DFT results

L12 Pd3Ti (#221), +0.75% biaxial strain in the (111) plane by DFT-HSE06 => average volume per atom 14.8 Å³/atom [experimental value: unstrained Pd3Ti (Pm-3m): volume = 13.94 Å³/atom (diffraction)]
orthorhombic Y3CdN (#47) by DFT-HSE06 (remark: without LO-TO splitting) => highest optical phonon frequency at Γ 390 1/cm
two-layer pseudowollastonite (calcium metasilicate), +1% biaxial strain in the (001) plane by DFT-PBEsol (remark: without LO-TO splitting) => highest optical phonon frequency at Γ 1141 1/cm
rhombohedral Ti2CAs (#160) by DFT-PBEsol (remark: without LO-TO splitting) => highest optical phonon frequency at Γ 614 1/cm
Ba5P4 (Cmce), -1.5% biaxial strain in the (001) plane by DFT-HSE06 => calculated band gap 1.58 eV
hexagonal Fr3OI (#194) by DFT-r2SCAN => direction-averaged optical dielectric constant 3.501, polarization-averaged long-wavelength refractive index 1.871
tetragonal In2AuTi (#123), -3.6% uniaxial strain along [001], other dimensions held by MS2 => density of states within about 0.2 eV of the Fermi energy 0.505 states/eV per atom, avg. Fermi velocity v_F 4.609 10⁵ m/s, E_strained − E_unstrained 15.21 meV atom⁻¹, uniaxial normal stress (compression negative) -6.795 GPa
tetragonal GeSi4C5 (#119), on the lattice of SnSi4C5 by optB88-vdW => calculated minimum direct band gap 2.063 eV
orthorhombic CoAsTe (#31) by LAK => calculated band gap 0.00 eV
tetragonal Zn6AgBa (#123) by HISS+SOC (remark: doubtful) => density of states within about 0.2 eV of the Fermi energy 0.392 states/eV per atom
cubic Ag3Pt (#221), +3% uniaxial strain along [111] by EAM (force field) (remark: without LO-TO splitting) => highest optical phonon frequency at Γ 196 1/cm
FeSi-type manganese monosilicide by AM05 => calculated band gap 0.00 eV [experimental value: band gap = 0 eV (a metal, no gap)]
cadmium telluride (CdTe), +4.5% shear strain between [001] and [110] by optB88-vdW => lowest Γ-point phonon frequency excluding acoustic modes (imaginary reported as negative) 131.8 1/cm
VW (Cmmm) by SCAN => density of states within about 0.2 eV of the Fermi energy 0.887 states/eV per atom, avg. Fermi velocity v_F 5.133 10⁵ m/s
orthorhombic Fe3V5 (#65) by DFT-PBEsol => E_form -0.20 eV/atom
Ag2ZnSnS3Se (Cm) by PET-OMAD-S+D3(BJ) (machine-learned potential) => Hill shear modulus 15.57 GPa, VRH Young's modulus 43.26 GPa, VRH Poisson's ratio 0.390, polycrystalline P-wave velocity 4.005 km s⁻¹, isotropic aggregate V_S 1.703 km s⁻¹, θ_D^el 203.8 K
half-Heusler CoZrAs, +2.4% biaxial strain in the (001) plane, other dimensions held by DFT-r2SCAN (remark: without LO-TO splitting) => highest optical phonon frequency at Γ 238 1/cm
trigonal AlGa2Sb3 (#156) by DFT-HSE06 => average volume per atom 29.1 Å³/atom
alpha-silver aluminate, +2.4% biaxial strain in the (10-10) plane, other dimensions held by DFT-r2SCAN (remark: without LO-TO splitting) => highest optical phonon frequency at Γ 661 1/cm [experimental value: unstrained AgAlO2 (3-layer polytype, R-3m): highest zone-centre phonon = 711 cm⁻¹ (powder, Raman)]
rhombohedral MoK2Br6 (#148) by TM => density of states within about 0.2 eV of the Fermi energy 0.573 states/eV per atom, spin polarization near E_F 100 %, highest spin moment of any atom 1.722 μB
monoclinic ZnSnPb2Te4 (#6) by DFT-HSE06 => calculated minimum direct band gap 1.546 eV
triclinic CuBaO4 (#2) by MS0 => average volume per atom 14.7 Å³/atom
orthorhombic AuKS (#63) by DFT-HSE06 => calculated minimum direct band gap 3.169 eV
trigonal VSnAsO6 (#149) by HISS (remark: not the ground state; doubtful) => calculated band gap 2.69 eV